First-principles data

According to HSE06 hybrid DFT, Bi2O2Se (space group I4/mmm) has a formation energy from the elements of -0.90 eV/atom. Experiment gives Bi2O2Se (I4/mmm) a formation enthalpy of -438 kJ/mol (give or take 0.035, at 298 K, from decomposition pressures).
According to a learned potential, harmonic, on a structure that the potential relaxed and DFT didn't, Sc2WO6 (space group P212121) has a wavenumber of the lowest-lying q = 0 optical phonon computed with an ML potential (negative for an unstable mode) of 58 cm-1, a highest Γ-point phonon frequency without LO-TO splitting (machine-learning potential) of 858 cm-1, a lowest vibrational wavenumber among modes that double the unit cell (machine-learned force field, negative when imaginary) of 50 cm-1, a frequency of the most unstable phonon mode with a machine-learned interatomic potential (negative, or 0 if all modes are stable) of 0 cm-1, a maximum phonon frequency (machine-learning potential) of 858 cm-1 and an average vibrational frequency calculated with a machine-learned force field of 391 cm-1.
At the G0W0 with spin-orbit coupling level, Sr3OI3Cl (space group P-1) shows a calculated band-gap energy of 5.47 eV.
According to HSE06 hybrid DFT, LuBi2O4Br (space group P4/mmm) has a calculated band-gap energy of 2.32 eV.
According to r2SCAN+rVV10, Rb2CdSiTe4 (space group I-42m) has a wavenumber of the softest optical phonon of 41 cm-1, a highest zone-centre vibrational frequency including the LO shift of 358 cm-1 and a vibrational frequency of rubidium moving in phase with its own copies of 78 cm-1.
At the r2SCAN meta-GGA level, Cu15Si4-type Li15Ge4 shows a magnetization M of 0.00 Bohr magnetons per atom.
At the HSE06 hybrid DFT level, LuCu4Se2I3 (space group P3m1) shows a cell volume per atom of 25.9 Å³/atom.
At the r2SCAN+rVV10, averaged at 300 K level, NaLiBa2Bi2 (space group P-6m2) shows an average hole effective mass of 0.20 mₑ.
According to HSE06+D3, PtSnS3 (space group Pnma) has a magnetization M of 0.00 Bohr magnetons per atom.
At the PBEsol with the coupling to phonons level, Sc2TcSi (space group Fm-3m) shows a Sommerfeld constant γ of 6.72 mJ/(mol K²).
At the PBEsol with the coupling to phonons level, Pb2InTe3 (space group P-3m1) shows a Sommerfeld constant γ of 12.80 mJ/(mol K²).
According to r2SCAN+rVV10, Tl5Se2I (space group I4/mcm) has a mh* along the heaviest direction of 0.51 mₑ, a separation ΔE between the top valence band and the next lower band at the hole band edge of 0.07 eV, a minimum energy separation to the next conduction band for states near the CBM of 0.03 eV, a closest approach in energy of the top valence band to the next lower band around the VBM of 0.01 eV and an average effective mass of the heavier carrier of 0.36 mₑ.
At the r2SCAN meta-GGA level, defect chalcopyrite CdAl2Se4 shows a calculated Kane energy parameter of the lowest vertical band-to-band transition of 7.44 eV and a calculated energy of the absorption threshold above the fundamental gap of 0.08 eV.
According to r2SCAN meta-GGA, MgPd3H (space group Pm-3m) has a ρ of 9.01 g/cm3, an energy of cohesion of 3.72 eV/atom and a N(EF) of 0.65 per eV per atom.
According to r2SCAN meta-GGA, Ba6AuInN2 (space group P2_1/m) has a formation energy from the elements of -0.62 eV/atom.
According to r2SCAN+rVV10, Ba(SH)(SeH) (space group P-1) has a formation energy from the elements of -1.05 eV/atom.
At the HSE06 hybrid DFT level, CsNaO (space group P4/nmm) shows a magnetization M of 0.00 Bohr magnetons per atom.
According to r2SCAN meta-GGA, RhCuH (space group P4/mmm) has a ρ of 9.89 g/cm3, an energy relative to competing phases of 45 meV atom⁻¹, an energy of cohesion of 3.86 eV/atom and a N(EF) of 0.73 per eV per atom.
At the r2SCAN meta-GGA level, Li4Au2InSn (space group R3m) shows an ωp,mid/ωp,max (principal values) of 1.
At the HSE06 hybrid DFT level, Ge7Sb2Se10 (space group Cm) shows a calculated direct gap Eg^dir of 0.49 eV.
According to DFT (PBEsol), Ca2Pd (space group P-62m) has a formation energy from the elements of -0.49 eV/atom.
At the isotropic Eliashberg theory in PBEsol level, Ra2Mg (space group I4/mmm) shows a superconducting transition temperature from isotropic Eliashberg theory of 0.0 K.
At the PET-MAD, harmonic, on a structure that the potential relaxed and DFT didn't level, Rh3Sn (space group Pm-3m) shows a wavenumber of the lowest-lying q = 0 optical phonon computed with an ML potential (negative for an unstable mode) of 134 cm-1, a highest Γ-point phonon frequency without LO-TO splitting (machine-learning potential) of 226 cm-1, a lowest vibrational wavenumber among modes that double the unit cell (machine-learned force field, negative when imaginary) of 67 cm-1, a frequency of the most unstable phonon mode with a machine-learned interatomic potential (negative, or 0 if all modes are stable) of 0 cm-1, a maximum phonon frequency (machine-learning potential) of 244 cm-1 and an average vibrational frequency calculated with a machine-learned force field of 145 cm-1.
At the HSE06 hybrid DFT level, chalcopyrite BeCN2 (space group I-42d) shows a calculated direct gap Eg^dir of 5.18 eV.
According to r2SCAN meta-GGA, Cs4Na3Ac7O14 (space group R3m) has a cell volume per atom of 20.5 Å³/atom.
At the Boltzmann equation in PET-MAD, on a structure that the potential relaxed and DFT didn't level, ScIn2Ga3O9 (space group P63cm) (temperature: 300) shows a Tr(κL)/3 at 300 K (BTE, ML interatomic potential) of 11.60 W m⁻¹ K⁻¹, a lattice thermal conductivity along the most conductive direction at 300 K from the Boltzmann transport equation with a machine-learned potential of 13.91 W m⁻¹ K⁻¹, a LTC in the most thermally resistive direction at 300 K from the phonon Boltzmann equation with MLIP force constants of 10.45 W m⁻¹ K⁻¹, a lattice thermal conductivity anisotropy ratio κ_max/κ_min at 300 K (BTE, machine-learned potential) of 1.33, a directionally averaged lattice thermal conductivity κL of the isotopically pure crystal at 300 K from the phonon BTE with an ML potential of 11.85 W m⁻¹ K⁻¹ and an average phonon broadening relative to mode frequency at 300 K from the BTE with a machine-learning force field of 1.6 %.
At the r2SCAN meta-GGA level, the PrPd2Si2 (116) surface (space group I4/mmm) shows a surface energy of 1.41 J m⁻².
According to r2SCAN meta-GGA, MgHgIn (space group I4mm) has a magnetization M of 0.00 Bohr magnetons per atom.
According to r2SCAN meta-GGA, Ta2NbPd2 (space group I4/mmm) has a magnetization M of 0.00 Bohr magnetons per atom.
According to r2SCAN meta-GGA, K2TeSe2 (space group Pmmn) has a cell volume per atom of 32.2 Å³/atom.
At the r2SCAN+D4 level, PtTe2 (space group P2_1/c) shows a magnetization M of 0.00 Bohr magnetons per atom.
At the r2SCAN meta-GGA level, GaAl2 (space group I4/mmm) shows a magnetization M of 0.00 Bohr magnetons per atom.